Calculated properties

We ran rev-vdW-DF2 on trigonal GeSi$_{2}$C$_{3}$ (P3m1, no. 156) and found that its lattice parameter a is 2.777 Å, its lattice parameter c is 10.47 Å, its D$_{calc}$ is 3.914 g/cm³ and its average nearest-neighbor distance is 1.833 Å.

When hexagonal W$_{3}$MoS$_{8}$ (P$\bar{6}$m2, no. 187) is calculated with PBE+D3(BJ), the average volume per atom is 17 Å^3/atom.

When triclinic LuAgV$_{4}$O$_{12}$ (P$\bar{1}$, no. 2) (-1% biaxial strain in the (001) plane) is calculated with DFT (PBEsol), the lattice parameter a is 5.509 Å, the unit-cell edge length b is 7.025 Å, the lattice parameter c is 7.176 Å, the D$_{calc}$ is 4.340 g/cm³, the average nearest-neighbor distance is 1.759 Å and the d$_{min}$(O–first shell) is 1.617 Å.

When CoNi3B2 (Fmm2) (+1.5% biaxial strain in the (001) plane) is calculated with DFT (PBE), the net spin moment is 0.2 μ_B/atom.

We ran SCAN on monoclinic InAl$_{3}$N$_{4}$ (Pm, no. 6) and found that its average electron effective mass is 0.26 m₀.

We ran DFT (PBEsol) on a sheet of TaNb2O6 and found that its DOS near E$_{F}$ (about ±0.2 eV) is 0.181 states/eV per atom.

We ran GW (G0W0 from PBE) on rhombohedral Li$_{2}$HfMoO$_{6}$ (R3, no. 146) and found that its calculated min. direct gap is 4.989 eV.

We ran DFT (r2SCAN) on orthorhombic BaTeF$_{6}$ (Fdd2, no. 43) (-1% uniaxial strain along [010]) and found that its lattice parameter a is 15.09 Å, its unit-cell edge length b is 15.05 Å, its lattice parameter c is 8.944 Å, its D$_{calc}$ is 4.957 g/cm³, its average nearest-neighbor distance is 2.114 Å and its d$_{min}$(Ba–first shell) is 2.570 Å. As measured, BaTeF6 (Fdd2) has a = 15.059, b = 15.206, c = 9.005 Å (diffraction, on the paper's own axes).

We ran DFT (PBEsol) on rhombohedral SnGeSi$_{6}$ (R3m, no. 160) and found that its calculated energy gap is 0.2 eV.

When monoclinic PbGeI$_{4}$ (C2/m, no. 12) is calculated with PET-OMat-S (machine-learned potential) (remark: without LO-TO splitting), the maximum zone-center phonon frequency (no LO-TO splitting) is 90 cm-1.

We ran MACE-MPA-0 (machine-learned potential) on orthorhombic MnS (Cmc2$_{1}$, no. 36) (-2.25% uniaxial strain along [100], other dimensions held) and found that its strain energy is 1.551 meV per atom and its uniaxial tensile stress (negative in compression) is -0.908 GPa.

We ran PBEsol+D3(BJ) on Mg2Cd2S3Se (Cmmm) (+2% biaxial strain in the (010) plane) and found that its calculated energy gap is 0.0 eV.

We ran r²SCAN+rVV10 on PbSc2TiO6 (R32) (at 6 GPa) and found that its average volume per atom is 12 Å^3/atom.

When tetragonal BaMn$_{2}$B$_{2}$O$_{6}$ (I4/mcm, no. 140) is calculated with PBE+U, the net spin moment is 0.0 μ_B/atom.

When hexagonal GeSiC$_{2}$ (P6$_{3}$mc, no. 186) is calculated with HSE03, the calculated energy gap is 2.5 eV.

When orthorhombic Ge$_{3}$Si$_{3}$N$_{8}$ (Imm2, no. 44) (+2% biaxial strain in the (001) plane) is calculated with DFT (PBE), the average electron effective mass is 0.39 m₀.

We ran DFT (LDA) on MgCuO2 (P4mm) (remark: doubtful: it relaxed to a cell whose proportions differ from the given one's by over 8%) and found that its DOS near E$_{F}$ (about ±0.4 eV) is 0.284 states/eV per atom.

When orthorhombic Mg$_{14}$ZnSn (Amm2, no. 38) is calculated with DFT (PBE), the formation energy per atom is 0.0 eV/atom.

When rhombohedral Hf$_{2}$Zr$_{2}$C$_{3}$N (R$\bar{3}$m, no. 166) is calculated with DFT (r2SCAN) (remark: doubtful: it includes the strain energy of another functional's geometry), the formation energy per atom is -1.4 eV/atom.

We ran PET-OMAD-S (machine-learned potential) on orthorhombic La$_{3}$Mo$_{2}$N$_{3}$O$_{4}$ (Immm, no. 71) and found that its average volume per atom is 13 Å^3/atom.

We ran DFT (PBEsol) on CrTaO4 (Cmcm) and found that its average electron effective mass is 0.84 m₀.

When ScTaO4 (Cmc21) (+1.6% biaxial strain in the (100) plane) is calculated with SevenNet-l3i5 (machine-learned potential), the average volume per atom is 13 Å^3/atom.

We ran DFT (PBE) on orthorhombic Co$_{3}$Ni$_{2}$Si$_{10}$ (Immm, no. 71) (+2.4% shear strain between [001] and [100]) and found that its strain energy is 0.981 meV per atom and its shear stress is 1.066 GPa.

We ran EAM (force field) on orthorhombic FeNi$_{2}$ (Cmmm, no. 65) (+1.5% biaxial strain in the (100) plane) and found that its strain energy is 4.395 meV per atom and its avg. in-plane stress (+ = tension) is 3.998 GPa.